{"compound": "Ti₃Pb₇O₇I₁₂", "space_group": "P-3", "method": "HSE06", "calculated minimum direct band gap [eV]": 3.15}
{"compound": "Cd₃HgCl₄F₄", "space_group": "P-3m1", "method": "HSE06+D3", "calculated minimum direct band gap [eV]": 3.62, "calculated band gap including spin-orbit coupling [eV]": 3.56, "crystal density [g/cm³]": 5.57, "energy above the convex hull of competing phases [meV per atom]": 15}
{"compound": "BiAlB₂O₆", "space_group": "P-31c", "method": "HSE06", "calculated minimum direct band gap [eV]": 5.63}
{"compound": "delafossite GaCuO₂", "method": "HSE06", "calculated minimum direct band gap [eV]": 3.82, "calculated band gap including spin-orbit coupling [eV]": 2.45, "experiment": "band gap = 2.55 eV (powder, optical absorption); GaCuO2 (Pna21): band gap = 1.47 eV (powder, diffuse reflectance absorption edge)"}
{"compound": "Al₂BeO₄", "space_group": "Pmma", "method": "r²SCAN", "calculated minimum direct band gap [eV]": 5.42, "experiment": "Al2BeO4 (chrysoberyl, Pnma): band gap = 9.0 eV (single crystal)"}
{"compound": "GeS", "space_group": "P63mc", "method": "HSE06+D3", "calculated minimum direct band gap [eV]": 2.48, "calculated band gap including spin-orbit coupling [eV]": 1.86, "crystal density [g/cm³]": 3.32, "energy above the convex hull of competing phases [meV per atom]": 145, "experiment": "GeS (Pnma): smallest direct gap = 1.6 eV (single crystal, room-temperature absorption); GeS (amorphous): density = 3.31 g/cm³ (freshly precipitated powder); GeS (orthorhombic): band gap = 1.6 eV (indirect)"}
{"compound": "Mo₄PoTe₇", "space_group": "P-3m1", "method": "HSE06", "calculated minimum direct band gap [eV]": 1.24, "calculated band gap including spin-orbit coupling [eV]": 1.09}
{"compound": "sphalerite ZnTe", "method": "r²SCAN", "calculated minimum direct band gap [eV]": 1.78, "experiment": "band gap = 2.25 eV (zinc blende)"}
{"compound": "Ge2SeS", "space_group": "R3m", "method": "HSE06", "calculated minimum direct band gap [eV]": 0.88, "calculated band gap including spin-orbit coupling [eV]": 0.60, "crystal density [g/cm³]": 4.74, "energy above the convex hull of competing phases [meV per atom]": 117, "experiment": "Ge2SeS (alloy, Pnma): smallest direct gap = 1.38 eV (polarised absorption and photoreflectance), band gap = 1.28 eV (optical absorption)"}
{"compound": "ZrTe₂O₈", "space_group": "C2/c", "method": "HSE06", "calculated minimum direct band gap [eV]": 4.37, "calculated band gap including spin-orbit coupling [eV]": 4.38}
{"compound": "Ba₂Na₂RbH₄Br₂F", "space_group": "I4/mmm", "method": "r²SCAN", "calculated minimum direct band gap [eV]": 4.21}
{"compound": "ZnCuNaSiS₄", "space_group": "I-4", "method": "HSE06", "calculated minimum direct band gap [eV]": 3.28}
{"compound": "GeSi₉", "space_group": "I-4", "method": "HSE06", "calculated minimum direct band gap [eV]": 1.82, "calculated band gap including spin-orbit coupling [eV]": 1.09}
{"compound": "MoPoO₅", "space_group": "P2₁/c", "method": "HSE06", "calculated minimum direct band gap [eV]": 3.62, "calculated band gap including spin-orbit coupling [eV]": 3.16}
{"compound": "SnKRbCsBS₅", "space_group": "P-1", "method": "r²SCAN+rVV10", "calculated minimum direct band gap [eV]": 2.42}
{"compound": "WSc₂O₆", "space_group": "P2₁/c", "method": "HSE06", "calculated minimum direct band gap [eV]": 4.38, "calculated band gap including spin-orbit coupling [eV]": 4.38}
{"compound": "Mo₃KCsO₁₀", "space_group": "Pnma", "method": "r²SCAN+U+rVV10", "calculated minimum direct band gap [eV]": 3.43}
{"compound": "La₂CBr₂", "space_group": "P-3m1", "method": "HSE06", "calculated minimum direct band gap [eV]": 1.05, "calculated band gap including spin-orbit coupling [eV]": 1.02}
{"compound": "HfC₂N₄", "space_group": "R-3", "method": "HSE06", "calculated minimum direct band gap [eV]": 4.39}
{"compound": "SrLaAlGeO6", "space_group": "F-43m", "method": "HSE06", "calculated minimum direct band gap [eV]": 5.19, "calculated band gap including spin-orbit coupling [eV]": 5.18}
{"compound": "B1 CaS", "method": "HSE06+D3", "calculated minimum direct band gap [eV]": 4.23, "crystal density [g/cm³]": 2.72, "experiment": "smallest direct gap = 5.3 eV, density = 2.58 g/cm³ (oldhamite, specific gravity)"}
{"compound": "LuCsO₂", "space_group": "P6₃/mmc", "method": "HSE06", "calculated minimum direct band gap [eV]": 4.41, "calculated band gap including spin-orbit coupling [eV]": 3.98}
{"compound": "Na4CuCl5", "space_group": "P21/m", "method": "r²SCANh", "calculated minimum direct band gap [eV]": 4.49, "crystal density [g/cm³]": 2.47, "energy above the convex hull of competing phases [meV per atom]": 22}
{"compound": "Li₂SiSe₃", "space_group": "Cmc2₁", "method": "HSE06", "calculated minimum direct band gap [eV]": 3.47, "calculated band gap including spin-orbit coupling [eV]": 3.21}
{"compound": "Al₃NiSi₂O₁₀", "space_group": "Pnn2", "method": "HSE06", "calculated minimum direct band gap [eV]": 3.04}
{"compound": "Al₃NdC₃", "space_group": "R3m", "method": "HSE06", "remark": "4f levels left out", "calculated minimum direct band gap [eV]": 1.51, "calculated band gap including spin-orbit coupling [eV]": 1.00}
{"compound": "CsSiCl₂F₃", "space_group": "C2", "method": "r²SCAN+rVV10", "calculated minimum direct band gap [eV]": 6.30}
{"compound": "GdLiRb₂H₆", "space_group": "Fm-3m", "method": "HSE06", "calculated minimum direct band gap [eV]": 3.81, "calculated band gap including spin-orbit coupling [eV]": 3.27}
{"compound": "ZnNa₂SiSe₃S", "space_group": "P-4m2", "method": "HSE06", "calculated minimum direct band gap [eV]": 3.20}
{"compound": "Ta₂K₄Se₉", "space_group": "P1", "method": "r²SCAN", "calculated minimum direct band gap [eV]": 1.95}
{"compound": "Ag3TaTe2Se2", "space_group": "F-43m", "method": "HSE06", "calculated minimum direct band gap [eV]": 2.30, "calculated band gap including spin-orbit coupling [eV]": 2.00}
{"compound": "perovskite HfCaO₃", "method": "HSE06", "calculated minimum direct band gap [eV]": 6.17, "calculated band gap including spin-orbit coupling [eV]": 6.11}